Tb2Co3Si5 (C2/c): theory against experiment

Volume. Calculations give 14.9 Å³/atom with GGA-PBE and 14.67 Å³/atom with r²SCAN. Experiment gives 14.81 Å³/atom (diffraction).